DFT results

BCl (P42/nmc, no. 137), P = 0.5 GPa by PET-OMat-S+D3(BJ) (machine-learned potential) (remark: without LO-TO splitting) → ω_max(Γ) 1377 cm⁻¹; vs measured: BCl (P42/nmc) at ambient pressure: highest zone-centre phonon = 1302 cm⁻¹ (Raman and infrared spectroscopy)
Co2CuAl3 (Cmmm, no. 65) by PET-OMat-S (machine-learned potential) (remark: without LO-TO splitting) → ω_max(Γ) 346 cm⁻¹